Simulation summary

crystal  symmetry  system  theory  remark  result  expt.
Sr$_4$N$_2$BrI  R-3m  substitutional C on the N site, 1 in every 8 substituted  HSEsol  doubtful: differences from other cells or methods may come from unequal k-meshes, smearings or other settings  largest spin moment on one atom 0.648 μB  -
TiGaF$_6$  R-3  substitutional Co on the Ti site, 1 in every 4 substituted  TM  -  density of states within about 0.4 eV of the Fermi level 0.153 states/eV per atom; spin polarisation near the Fermi level 97.24 %; net spin moment of the cell 5 μB; largest spin moment on one atom 2.742 μB  -
Ba3PAs  Cmmm  Sn substituting for As (4-fold site), 1 in 6  HSEsol  -  calculated widest gap near the Fermi level 0.419 eV; calculated gap between filled and empty levels 0.419 eV; net spin moment of the cell 1 μB; largest spin moment on one atom 0.438 μB  -
Zr$_3$FeCu  C2/m  -  PBEsol  -  elastic Debye temperature 232.7 K  -
CsRbAuP  Amm2  Te substituting for P (6-fold site), 1 in 8  HSE06  doubtful: it includes the strain energy of another functional's geometry  substitution energy 0.05 eV  -
Ag$_6$TaNbTe$_8$  P-4m2  substitutional Pb on the Ag site (site 1 of 3), 1 in every 12 substituted  PBEsol+DMFT  -  largest lasting moment of a d shell in the paramagnet 0.481 μB; largest instantaneous moment of a d shell 1.781 μB  -
AuAlGeSe$_4$  C2  -  r2SCAN  -  mean electron effective mass 0.16 electron masses  -
VIn2AlO6  R3  -  r2SCAN  -  largest spin moment on one atom 1.638 μB  -
CdClI  P2$_1$/m  freestanding sheet, 3-layer  MVS  -  calculated smallest direct gap 3.929 eV  -
Hf$_2$RuZn  P4/mmm  (110) facet, thickness t = 11.4 Å  r²SCAN+SOC  -  density of states within about 0.2 eV of the Fermi level 0.477 states/eV per atom  -
beta-bismuth tantalate  -  substitutional K on the Bi site (site 2 of 2), 1 in every 4 substituted  PBEsol  -  substitution energy 1.71 eV  -
In$_2$S$_2$Se  C2/c  -  HSE06  -  shortest distance between two atoms 2.563 Å  -
Ti$_2$IrCo$_2$NiAl$_2$  P-4m2  -  N12  -  volume 12.6 Å³ per atom  -
LaY$_2$Ni$_2$Au$_2$  P-1  -  SCAN+rVV10  doubtful: it includes the strain energy of another functional's geometry  formation energy -0.78 eV per atom  -
epsilon-tricobalt nitride  -  substitutional C on the N site, 1 in every 6 substituted  PBEsol+DMFT  -  largest lasting moment of a d shell in the paramagnet 0.505 μB; largest instantaneous moment of a d shell 1.552 μB  -
Al$_4$NP$_3$  Amm2  neutral P vacancy (site 1 of 2), 32-atom supercell, elemental reference states  PBEsol  -  formation energy 2.50 eV  -
AgAuSnTiTe$_4$  C2  -  PET-MAD-S 1.6 (machine-learned potential)  -  energy of mixing from Ag2SnTiTe4 and Au2SnTiTe4 in the Fmm2 structure 0.307 meV/atom  -
Ni$_2$AsPO$_8$  Imm2  -  HSE06  -  calculated band gap 1.33 eV  -
L12 AuCu$_3$  -  substitutional Co on the Cu site, 1 in every 24 substituted  r2SCAN  -  substitution energy 0.58 eV  -
InSbGeTe4  R3m  neutral Sb-on-Te antisite (next to 3 Ge and 3 Sb), 28-atom cell  rev-vdW-DF2  -  calculated gap between filled and empty levels 0.000 eV  -
Fe$_2$Ga$_3$  P-3m1  (0001) facet, thickness t = 9.8 Å  HSEsol  doubtful: it includes the strain energy of another functional's geometry  surface energy 1.85 J/m²  -
Cs$_2$MgCl$_4$  I4/mmm  -  PBEsol  -  volume 30.5 Å³ per atom  Cs2MgCl4 (Pnma): volume 34.72 Å³/atom (diffraction)
niobium monoxide (NbO)  Pm-3m  substitutional P on the O site, 4.17% P doping  HSE06  -  density of states within about 0.4 eV of the Fermi level 0.249 states/eV per atom  -
zinc hexafluorostannate (ZnSnF$_6$)  R-3  -  r2SCAN  -  formation energy -2.69 eV per atom  -